{"compound": "ordered Ge0.5Sn1.5C3", "space_group": "Cm", "method": "RPBE", "remark": "doubtful: it includes the strain energy of another functional's geometry", "formation energy [eV/atom]": 0.82}
{"compound": "InSe", "space_group": "I4/mcm", "method": "DFT (PBE)", "formation energy [eV/atom]": -0.45, "expt.": "InSe (R3m): formation enthalpy = -118 kJ/mol (powder, 298 K, standard enthalpy from Barin's thermochemical tables)"}
{"compound": "BiSbSe3", "space_group": "C2/m", "method": "PBE+D3(BJ)", "formation energy [eV/atom]": -0.29}
{"compound": "TiSi3C4", "space_group": "P3m1", "method": "DFT (PBE)", "remark": "doubtful: it includes the strain energy of another functional's geometry", "formation energy [eV/atom]": -0.15}
{"compound": "Ta2Si3C5", "space_group": "P3m1", "method": "rev-vdW-DF2", "remark": "doubtful: it includes the strain energy of another functional's geometry", "formation energy [eV/atom]": -0.09}
{"compound": "ordered Sn0.5Ge0.5", "space_group": "P6_3/mmc", "method": "DFT (PBE)", "formation energy [eV/atom]": 0.18}
{"compound": "YAlO3", "space_group": "R-3c", "method": "DFT (PBEsol)", "formation energy [eV/atom]": -3.41, "expt.": "YAlO3 (perovskite, Pnma): formation enthalpy = -1813.4 kJ/mol, or -3.7589 eV/atom (298 K)"}
{"compound": "Sc5In2N7", "space_group": "R-3m", "method": "PET-OMat-S (machine-learned potential)", "formation energy [eV/atom]": -1.32}